First-principles data

According to HSE06 hybrid DFT, NaGa3N3H (P3m1, trigonal) has a volume per atom of 11.7 Å³/atom.
In experiments on SbBr3 (P212121), the volume is 34.39 Å³/atom (diffraction). According to r2SCAN meta-GGA, SbBr3 (antimony tribromide) (R-3c, rhombohedral) has a volume per atom of 33.1 Å³/atom.
At the r2SCAN meta-GGA level, HfZr2C2 (P-3m1) shows a volume per atom of 15.4 Å³/atom.
As measured, Mn4Si7 (P-4c2) has a volume of 12.16 Å³/atom (diffraction). At the r2SCAN+rVV10 level, higher manganese silicide Mn4Si7 shows a volume per atom of 11.6 Å³/atom.
At the r2SCAN meta-GGA level, orthorhombic perovskite CaCoO3 (Pnma, orthorhombic) shows a volume per atom of 10.6 Å³/atom.
According to HSE06 hybrid DFT, Na2PdC4 (P2_1/c, monoclinic) has a volume per atom of 15.2 Å³/atom.
According to HSEsol, MgBe4Te5 (I-4, tetragonal) has a volume per atom of 23.8 Å³/atom.
According to r2SCAN meta-GGA, Sc4Ru3In (P4/mmm, tetragonal) has a volume per atom of 17.8 Å³/atom.
Experimentally, TiO2 (P42/mnm) has a volume of 10.41 Å³/atom (diffraction). At the r2SCAN meta-GGA level, TiO2 (titanium dioxide) (Pbcn, orthorhombic) shows a volume per atom of 10.3 Å³/atom.
At the r2SCAN meta-GGA level, DyCuAl (P-62m) shows a volume per atom of 18.8 Å³/atom.
At the r2SCAN+rVV10 level, ordered GeTe0.75Se0.25 (P6_3mc, hexagonal) shows a volume per atom of 27.3 Å³/atom.
At the r2SCAN meta-GGA level, Zr5Al2AsN (C2/c) shows a volume per atom of 17.9 Å³/atom.
At the r2SCAN meta-GGA level, YIn5N6 (P3m1, trigonal) shows a volume per atom of 15.6 Å³/atom.
At the r2SCAN meta-GGA level, Cs3Al3OSe5 (P-1) shows a volume per atom of 33.2 Å³/atom.
According to r2SCAN meta-GGA, DyYNi3P3O (P4/nmm) has a volume per atom of 14.2 Å³/atom.
According to r2SCAN meta-GGA, RbBiS2 (R-3m, rhombohedral) has a volume per atom of 28.9 Å³/atom.
According to r2SCAN+rVV10, In2(PCl3)(PF6)2 (R3, rhombohedral) has a volume per atom of 19.7 Å³/atom.
According to r2SCAN+D4, NbSI3 (Pna2_1, orthorhombic) has a volume per atom of 40.0 Å³/atom.
At the r2SCAN meta-GGA level, CuHfZr3Ta3O16 (P1, triclinic) shows a volume per atom of 10.8 Å³/atom.
According to r2SCAN meta-GGA, LiNdO2 (P21/c) has a volume per atom of 12.4 Å³/atom.
According to r2SCAN meta-GGA, Ca2Mg(CO3)3 (P31c, trigonal) has a volume per atom of 11.2 Å³/atom.
According to r2SCAN meta-GGA, Ni4Ta2O9 (P-3c1, trigonal) has a volume per atom of 10.5 Å³/atom.
According to r2SCAN meta-GGA, Li11MgSi4 (P-43m, cubic) has a volume per atom of 15.0 Å³/atom.
At the r2SCAN+U level, LiCo2VO6 (Cmc2_1, orthorhombic) shows a volume per atom of 10.2 Å³/atom.